Within DFT-PBEsol, BeO (beryllium oxide) (F-43m) is found to have an average lattice thermal conductivity at 300 K of 427.9 W/(m·K) and a lattice thermal conductivity (κxx + κyy + κzz)/3 at 300 K with one isotope per element of 439.0 W/(m·K). As measured, BeO (P63mc) has a thermal conductivity of 2.5 W/(cm K), or 250 W/(m K) (approximate). Within PET-OMAD-S (machine-learned potential), O3-type CoNaO2 is found to have an average lattice thermal conductivity at 300 K of 30.86 W/(m·K), a 300 K lattice thermal conductivity (LTC) transverse to the c axis of 40.77 W/(m·K), a lattice thermal conductivity κL along c at 300 K of 11.05 W/(m·K) and a lattice thermal conductivity (κxx + κyy + κzz)/3 at 300 K with one isotope per element of 30.88 W/(m·K). Measurements on it find a thermal conductivity of 37 W/(m K) (in the basal plane, 300 K). rutile ZnF2 (P42/mnm) was studied in PET-MAD-S 1.6 (machine-learned potential), where its average lattice thermal conductivity at 300 K equals 7.276 W/(m·K), its 300 K lattice thermal conductivity (LTC) transverse to the c axis equals 6.484 W/(m·K), its lattice thermal conductivity κL along c at 300 K equals 8.861 W/(m·K) and its lattice thermal conductivity (κxx + κyy + κzz)/3 at 300 K with one isotope per element equals 7.352 W/(m·K). GaAlO3 (gallium aluminum oxide) (R3m) (biaxially strained by +0.5% in the (0001) plane) was studied in rev-vdW-DF2 (remark: doubtful), where its average lattice thermal conductivity at 300 K equals 4.048 W/(m·K), its 300 K lattice thermal conductivity (LTC) transverse to the c axis equals 4.983 W/(m·K), its lattice thermal conductivity κL along c at 300 K equals 2.176 W/(m·K) and its lattice thermal conductivity (κxx + κyy + κzz)/3 at 300 K with one isotope per element equals 4.054 W/(m·K). perovskite MgKF3 (Pm-3m) (at 9 gigapascals) was studied in PET-OMat-S (machine-learned potential), where its average lattice thermal conductivity at 300 K equals 9.725 W/(m·K) and its lattice thermal conductivity (κxx + κyy + κzz)/3 at 300 K with one isotope per element equals 9.857 W/(m·K). Measurements on MgKF3 (Pm-3m) at ambient pressure find a thermal conductivity of 10 W/(m K) (295 K). Ga3NP2 (Imm2) was studied in PET-OMat-S (machine-learned potential), where its average lattice thermal conductivity at 300 K equals 37.37 W/(m·K) and its lattice thermal conductivity (κxx + κyy + κzz)/3 at 300 K with one isotope per element equals 38.73 W/(m·K). Within PET-OMat-S+D3(BJ) (machine-learned potential), SrMg2Sb2 (strontium magnesium antimonide) (P-3m1) (biaxially strained by +1% in the (0001) plane) is found to have an average lattice thermal conductivity at 300 K of 6.468 W/(m·K), a 300 K lattice thermal conductivity (LTC) transverse to the c axis of 6.610 W/(m·K), a lattice thermal conductivity κL along c at 300 K of 6.185 W/(m·K) and a lattice thermal conductivity (κxx + κyy + κzz)/3 at 300 K with one isotope per element of 6.551 W/(m·K). TlInS2-III (P63/mmc) was studied in PET-OMat-S (machine-learned potential), where its average lattice thermal conductivity at 300 K equals 1.014 W/(m·K), its 300 K lattice thermal conductivity (LTC) transverse to the c axis equals 1.137 W/(m·K), its lattice thermal conductivity κL along c at 300 K equals 0.770 W/(m·K) and its lattice thermal conductivity (κxx + κyy + κzz)/3 at 300 K with one isotope per element equals 1.015 W/(m·K). Within PET-OMAD-S (machine-learned potential), AlN (aluminum nitride) is found to have an average lattice thermal conductivity at 300 K of 291.9 W/(m·K), a 300 K lattice thermal conductivity (LTC) transverse to the c axis of 298.5 W/(m·K), a lattice thermal conductivity κL along c at 300 K of 278.7 W/(m·K) and a lattice thermal conductivity (κxx + κyy + κzz)/3 at 300 K with one isotope per element of 292.3 W/(m·K). In the lab, AlN (P63mc) shows a thermal conductivity of 285 W/(m K) (300 K) and a thermal conductivity of 180 W/(m K) (substrate ceramic). half-Heusler SnNiHf (biaxially strained by +1.2% in the (001) plane) was studied in PET-OMAD-S (machine-learned potential), where its average lattice thermal conductivity at 300 K equals 13.63 W/(m·K), its 300 K lattice thermal conductivity (LTC) transverse to the c axis equals 13.18 W/(m·K), its lattice thermal conductivity κL along c at 300 K equals 14.55 W/(m·K) and its lattice thermal conductivity (κxx + κyy + κzz)/3 at 300 K with one isotope per element equals 13.96 W/(m·K). Measurements on unstrained SnNiHf (MgAgAs type, F-43m) find a thermal conductivity of 7 W/(m K) (298 K, approximate value). Measurements on unstrained SnNiHf (half-Heusler, MgAgAs type, F-43m) find a thermal conductivity of 7 W/(m K) (298 K). Within PET-OMAD-S+D3(BJ) (machine-learned potential), hexagonal La2O2S (biaxially strained by +1.5% in the (0001) plane) is found to have an average lattice thermal conductivity at 300 K of 6.105 W/(m·K), a 300 K lattice thermal conductivity (LTC) transverse to the c axis of 7.162 W/(m·K), a lattice thermal conductivity κL along c at 300 K of 3.993 W/(m·K) and a lattice thermal conductivity (κxx + κyy + κzz)/3 at 300 K with one isotope per element of 6.116 W/(m·K). In experiments on unstrained La2O2S (hexagonal, P-3m1), the thermal conductivity is 0.05 W/(cm K) (single crystal). Within PET-OMat-S+D3(BJ) (machine-learned potential), ScCuS2 (P3m1) (+1.6% uniaxial strain along [0001]) is found to have an average lattice thermal conductivity at 300 K of 4.615 W/(m·K), a 300 K lattice thermal conductivity (LTC) transverse to the c axis of 5.063 W/(m·K), a lattice thermal conductivity κL along c at 300 K of 3.720 W/(m·K) and a lattice thermal conductivity (κxx + κyy + κzz)/3 at 300 K with one isotope per element of 4.636 W/(m·K). SrCaO2 (strontium calcium oxide) (P4/mmm) was studied in DFT-PBEsol, where its average lattice thermal conductivity at 300 K equals 5.790 W/(m·K), its 300 K lattice thermal conductivity (LTC) transverse to the c axis equals 5.944 W/(m·K), its lattice thermal conductivity κL along c at 300 K equals 5.482 W/(m·K) and its lattice thermal conductivity (κxx + κyy + κzz)/3 at 300 K with one isotope per element equals 5.810 W/(m·K). Within PET-OMat-S (machine-learned potential), Sc2InN3 (scandium indium nitride) (I4/mmm) (biaxially strained by +0.75% in the (001) plane) is found to have an average lattice thermal conductivity at 300 K of 12.18 W/(m·K), a 300 K lattice thermal conductivity (LTC) transverse to the c axis of 13.39 W/(m·K) and a lattice thermal conductivity (κxx + κyy + κzz)/3 at 300 K with one isotope per element of 12.19 W/(m·K). w-BN was studied in PET-MAD-S 1.6 (machine-learned potential), where its average lattice thermal conductivity at 300 K equals 661.2 W/(m·K), its 300 K lattice thermal conductivity (LTC) transverse to the c axis equals 678.8 W/(m·K), its lattice thermal conductivity κL along c at 300 K equals 625.9 W/(m·K) and its lattice thermal conductivity (κxx + κyy + κzz)/3 at 300 K with one isotope per element equals 1180 W/(m·K). Measurements on BN (F-43m) find a thermal conductivity of 760 W/(m K) (300 K). Measurements on BN (h-BN, P63/mmc) find a thermal conductivity of 602 W/(m K) (in the basal plane, 298 K, trilayer, uncertainty 247). Measurements on BN (hexagonal, P63/mmc) find a thermal conductivity of 3 W/(m K) (along c, approximate value). Within PET-OMAD-S (machine-learned potential), Pt2Ti2GeSi (P-4m2) (shear strain of +4.5% between the [001] and [110] directions) is found to have an average lattice thermal conductivity at 300 K of 21.53 W/(m·K), a 300 K lattice thermal conductivity (LTC) transverse to the c axis of 21.81 W/(m·K), a lattice thermal conductivity κL along c at 300 K of 20.98 W/(m·K) and a lattice thermal conductivity (κxx + κyy + κzz)/3 at 300 K with one isotope per element of 22.07 W/(m·K). Within DFT-PBEsol, rock-salt SrS (Fm-3m) is found to have an average lattice thermal conductivity at 300 K of 12.67 W/(m·K) and a lattice thermal conductivity (κxx + κyy + κzz)/3 at 300 K with one isotope per element of 12.78 W/(m·K). Within PET-OMat-S (machine-learned potential), cubic BAs (F-43m) (at 3 gigapascals) is found to have an average lattice thermal conductivity at 300 K of 1090 W/(m·K) and a lattice thermal conductivity (κxx + κyy + κzz)/3 at 300 K with one isotope per element of 1233 W/(m·K). In experiments on BAs (zincblende, F-43m) at ambient pressure, the thermal conductivity is 1300 W/(m K) (single crystal, 298 K). Within PET-OMat-S (machine-learned potential), AlAs (aluminum arsenide) (-3% [111] uniaxial strain) is found to have an average lattice thermal conductivity at 300 K of 71.83 W/(m·K), a 300 K lattice thermal conductivity (LTC) transverse to the c axis of 72.59 W/(m·K), a lattice thermal conductivity κL along c at 300 K of 70.29 W/(m·K) and a lattice thermal conductivity (κxx + κyy + κzz)/3 at 300 K with one isotope per element of 71.83 W/(m·K). In experiments on unstrained AlAs (F-43m), the thermal conductivity is 84 W/(m K) (bulk, approximate value). In experiments on unstrained AlAs (sphalerite, F-43m), the thermal conductivity is 84 W/(m K) (300 K). In experiments on unstrained AlAs (zincblende, F-43m), the thermal conductivity is 0.91 W/(cm K) (300 K). CaMg2As2 (P-3m1) (at 4 GPa) was studied in PET-OMat-S (machine-learned potential), where its average lattice thermal conductivity at 300 K equals 7.639 W/(m·K), its 300 K lattice thermal conductivity (LTC) transverse to the c axis equals 7.772 W/(m·K), its lattice thermal conductivity κL along c at 300 K equals 7.372 W/(m·K) and its lattice thermal conductivity (κxx + κyy + κzz)/3 at 300 K with one isotope per element equals 7.727 W/(m·K). NaLi5S3 (sodium lithium sulfide) (Imm2) was studied in DFT-PBEsol (remark: doubtful), where its average lattice thermal conductivity at 300 K equals 2.670 W/(m·K) and its lattice thermal conductivity (κxx + κyy + κzz)/3 at 300 K with one isotope per element equals 2.681 W/(m·K). Within DFT-PBEsol, zinc blende BeS (at 3 gigapascals) is found to have an average lattice thermal conductivity at 300 K of 226.6 W/(m·K) and a lattice thermal conductivity (κxx + κyy + κzz)/3 at 300 K with one isotope per element of 259.8 W/(m·K). antifluorite K2S was studied in PET-OMat-S (machine-learned potential), where its average lattice thermal conductivity at 300 K equals 3.039 W/(m·K) and its lattice thermal conductivity (κxx + κyy + κzz)/3 at 300 K with one isotope per element equals 3.059 W/(m·K). CaAl2Si2-type Mg2BaAs2 was studied in PET-MAD-S 1.6+D3(BJ) (machine-learned potential), where its average lattice thermal conductivity at 300 K equals 6.446 W/(m·K), its 300 K lattice thermal conductivity (LTC) transverse to the c axis equals 6.829 W/(m·K), its lattice thermal conductivity κL along c at 300 K equals 5.679 W/(m·K) and its lattice thermal conductivity (κxx + κyy + κzz)/3 at 300 K with one isotope per element equals 6.519 W/(m·K). Within PET-MAD-S 1.6+D3(BJ) (machine-learned potential), CdCl2 (cadmium chloride) (R-3m) is found to have an average lattice thermal conductivity at 300 K of 2.641 W/(m·K), a 300 K lattice thermal conductivity (LTC) transverse to the c axis of 3.424 W/(m·K), a lattice thermal conductivity κL along c at 300 K of 1.074 W/(m·K) and a lattice thermal conductivity (κxx + κyy + κzz)/3 at 300 K with one isotope per element of 2.662 W/(m·K). zinc blende SiGe (F-43m) (at 1.5 gigapascals) was studied in PET-OMat-S (machine-learned potential), where its average lattice thermal conductivity at 300 K equals 117.9 W/(m·K) and its lattice thermal conductivity (κxx + κyy + κzz)/3 at 300 K with one isotope per element equals 162.1 W/(m·K). hexagonal La2O3 (at 2.5 gigapascals) was studied in PET-MAD-S 1.6 (machine-learned potential), where its average lattice thermal conductivity at 300 K equals 4.784 W/(m·K), its 300 K lattice thermal conductivity (LTC) transverse to the c axis equals 5.156 W/(m·K), its lattice thermal conductivity κL along c at 300 K equals 4.041 W/(m·K) and its lattice thermal conductivity (κxx + κyy + κzz)/3 at 300 K with one isotope per element equals 4.786 W/(m·K). GaAl2P3 (gallium aluminum phosphide) (P3m1) was studied in PET-MAD-S 1.6 (machine-learned potential), where its average lattice thermal conductivity at 300 K equals 50.08 W/(m·K), its 300 K lattice thermal conductivity (LTC) transverse to the c axis equals 57.63 W/(m·K), its lattice thermal conductivity κL along c at 300 K equals 34.98 W/(m·K) and its lattice thermal conductivity (κxx + κyy + κzz)/3 at 300 K with one isotope per element equals 51.20 W/(m·K). Al2PSb (P3m1) was studied in PET-OMat-S (machine-learned potential), where its average lattice thermal conductivity at 300 K equals 26.37 W/(m·K), its 300 K lattice thermal conductivity (LTC) transverse to the c axis equals 30.04 W/(m·K), its lattice thermal conductivity κL along c at 300 K equals 19.04 W/(m·K) and its lattice thermal conductivity (κxx + κyy + κzz)/3 at 300 K with one isotope per element equals 26.80 W/(m·K). Within PET-MAD-S 1.6+D3(BJ) (machine-learned potential), Be2SeS (P-4m2) is found to have an average lattice thermal conductivity at 300 K of 89.31 W/(m·K), a 300 K lattice thermal conductivity (LTC) transverse to the c axis of 97.43 W/(m·K), a lattice thermal conductivity κL along c at 300 K of 73.08 W/(m·K) and a lattice thermal conductivity (κxx + κyy + κzz)/3 at 300 K with one isotope per element of 123.5 W/(m·K). Within DFT-PBEsol, antifluorite Li2Se is found to have an average lattice thermal conductivity at 300 K of 11.10 W/(m·K) and a lattice thermal conductivity (κxx + κyy + κzz)/3 at 300 K with one isotope per element of 12.13 W/(m·K). Within PET-MAD-S 1.6 (machine-learned potential), zinc blende AlP is found to have an average lattice thermal conductivity at 300 K of 116.0 W/(m·K) and a lattice thermal conductivity (κxx + κyy + κzz)/3 at 300 K with one isotope per element of 116.0 W/(m·K). As measured, it has a thermal conductivity of 0.9 W/(cm K) (300 K).